Compound, Symmetry, Case, Method, Remark, Result, experiment
Ir6MoNb, #187, +2.4% axial strain along [1-100] at fixed cross-section, r²SCAN, -, E_strained − E_unstrained 15.29 meV atom⁻¹; longitudinal stress in uniaxial tension (+) or compression (−) 13.63 GPa, -
Mg3AuRh4, #141, -, PET-MAD-S 1.6 (machine-learned potential), -, Voigt–Reuss–Hill shear modulus 56.75 GPa; polycrystalline Young's modulus (Hill) 150.6 GPa; maximum zone-centre phonon frequency ω_max of the modelled cell 332.3 cm^-1; relative energy vs. P4/mmm ordering -3.798 meV atom⁻¹; Poisson's ratio νH in the Hill approximation 0.327, -
Hf4InBi, Cmmm, -, PET-MAD-S 1.6 (machine-learned potential), without LO-TO splitting, highest-frequency Γ mode without LO–TO splitting 159 cm^-1, -
BaSrCo2O6, P4/mmm, started as P4/m, r²SCAN, -, crystal density 6.338 g/cc; mean nearest-neighbour distance 2.085 Å; lattice parameter along the a axis 5.476 Å; unit cell dimension c 3.833 Å; minimum pair distance r_min around Co sites 1.917 Å, -
Ga4NP3, #156, +2% axial strain in the [1-100] direction, LDA, -, E_strained − E_unstrained 2.716 meV atom⁻¹; longitudinal stress in uniaxial tension (+) or compression (−) 2.533 GPa, -
F, #166, at a pressure of 4 GPa, r2SCAN+D3(BJ), doubtful: two programs disagree under rVV10, harmonic mean of the directional hole effective masses 2.962 mₑ, -
Cu3TeS3F, #160, -, TASK, -, average electron effective mass 0.50 mₑ, -
Sn2ZrS4Se2, #12, -, rev-vdW-DF2, doubtful: the gap is so narrow that the bands may be inverted, harmonic mean of the directional hole effective masses 0.569 mₑ, -
NiAs-type BaO, -, -1% equibiaxial strain in (10-10), HLE16, doubtful, average electron effective mass 0.69 mₑ, "unstrained BaO (phase not stated): electron mass 0.59 m_e (600 K, Hall mobility)"
NbBiO4, #15, -1.5% equibiaxial strain in (010), r²SCAN, -, theoretical Eg (direct) 2.984 eV, "unstrained NbBiO4 (P-1): band gap 3.36 eV (powder, diffuse reflectance)"
FePt3Cu2, P4/mmm, -, HSE06, -, lowest zone-centre optic mode frequency (negative when imaginary) 86.67 cm^-1, -
Sn6SSeTe4, #8, lattice parameters set to Pb6SSeTe4 values, evGW0@PBEsol, -, theoretical bandgap energy 0.31 eV, -
Mg5Ag, #140, lattice parameters set to AgCd5 values, HSE06, -, theoretical bandgap energy 0.00 eV, -
SnO2, #227, "[110], [001] shear strain component = +3%", r²SCAN, -, E_strained − E_unstrained 3.240 meV atom⁻¹; shear stress σs 2.324 GPa, -
NpRh2Ge2, I4/mmm, -, r²SCAN, -, average DOS within approximately ±0.2 eV of the Fermi level 0.570 states/eV per atom; spin polarization ratio near the Fermi energy 26.12 %; maximum site-projected spin moment 3.898 Bohr magnetons, -
ordered Mg2PBr0.5Cl0.5, #82, -, MACE-MPA-0 (machine-learned potential), without LO-TO splitting, highest-frequency Γ mode without LO–TO splitting 404 cm^-1, -